At the LAK level, Mg3Hf2O7 (Cmc21) (+4.5% biaxial strain in the (001) plane) shows a calculated smallest direct gap of 4.576 eV.

In experiments on Ga3P2Sb (alloy, F-43m), the band gap is 1.65 eV (film). At the rSCAN level, Ga3P2Sb (P3m1) (-1% biaxial strain in the (0001) plane) (remark: doubtful: the gap is so narrow that the bands may be crossed or inverted) shows a calculated smallest direct gap of 0.121 eV.

At the PBEsol level, ordered Ga0.5Al0.5As0.875Sb0.125 (Pm) (-2% uniaxial strain along [001]) shows a calculated smallest direct gap of 0.410 eV.

At the PBEsol level, ordered ZnS0.25Se0.5Te0.25 (Pmm2) shows a calculated smallest direct gap of 1.020 eV.

According to HSE06@PBE, SrPbZr2O6 (P4/mmm) has a calculated smallest direct gap of 4.506 eV.

At the HSE06@PBE level, SbBr3 (R-3) shows a calculated smallest direct gap of 3.013 eV.

At the LDA level, Sc2In2Al3N7 (R3m) (-2% biaxial strain in the (0001) plane) shows a calculated smallest direct gap of 1.241 eV.

According to HSEsol, Ca3NBi (Pm-3m) (on the lattice of Sr3NBi) has a calculated smallest direct gap of 0.634 eV.

Experiment gives unstrained PbV2O6 (Pnma) a band gap of 2.6 eV. At the PBEsol level, PbV2O6 (Pnma) (+2.4% shear strain between [001] and [010]) shows a calculated smallest direct gap of 2.069 eV.

Experimentally, unstrained TiO2 (anatase, I41/amd) has a smallest direct gap of 3.5 eV. At the HSE06 level, TiO2 (P3221) (+1.2% biaxial strain in the (11-20) plane) shows a calculated smallest direct gap of 5.089 eV.

At the PBE+U level, ordered Mg0.25Cd0.375Hg0.375O (Pm) shows a calculated smallest direct gap of 0.157 eV.

At the PBE level, wolframite-type ScTaO4 (P2/c) (-1.5% uniaxial strain along [100]) shows a calculated smallest direct gap of 4.067 eV.

At the PBEsol level, ordered Rb0.5K0.5AlCl4 (Cmmm) shows a calculated smallest direct gap of 3.666 eV.

Experimentally, CaMnO3 (Pnma) has an optical gap of 1.55 eV (at room temperature, from the onset of optical conductivity). According to PBE, CaMnO3 (Pnma) (spins alternating (001) planes) has a calculated smallest direct gap of 0.598 eV.

When unstrained ScNbO4 (monoclinic wolframite-type, P2/c) is measured, the band gap is 4.8 eV (powder, UV-vis diffuse reflectance). According to PBEsol, ScNbO4 (Cmmm) (on the lattice of YNbO4) has a calculated smallest direct gap of 2.145 eV.

In experiments on ZnTe (P63mc), the band gap is 2.3 eV (nanostructure, micro-photoluminescence of single nanowires at room temperature). At the PBE level, wurtzite ZnTe (P63mc) shows a calculated smallest direct gap of 1.089 eV.